{"compound": "Mo2Se3Te", "space_group": "P3m1", "lab value": "Mo2Se3Te (alloy, P63/mmc): optical gap = 1.42 eV (1 layer, photoluminescence peak)", "method": "DFT-HSE06", "calculated E_gap [eV]": 1.00}
{"compound": "Ga4P2AsSb", "space_group": "Pmm2", "system": "-1% biaxial strain in the (100) plane", "method": "DFT-PBE", "remark": "doubtful", "m_h* (harmonic average over directions) [m_0]": 0.095}